Measurements on CuInTe2 (I-42d) find an electronic permittivity of 9.2 (chalcopyrite). chalcopyrite copper indium telluride (structure from r2SCAN with the rVV10 vdW correction) was studied in r2SCAN with spin-orbit coupling (remark: by independent particles and with the shift to HSE06's gap), where its high-frequency dielectric constant equals 10.5.
In the lab, LiH (Fm-3m) shows an electronic permittivity of 3.61. Within revPBE+D3, lithium hydride (LiH) (space group Fm-3m, No. 225) is found to have a high-frequency dielectric constant of 4.55.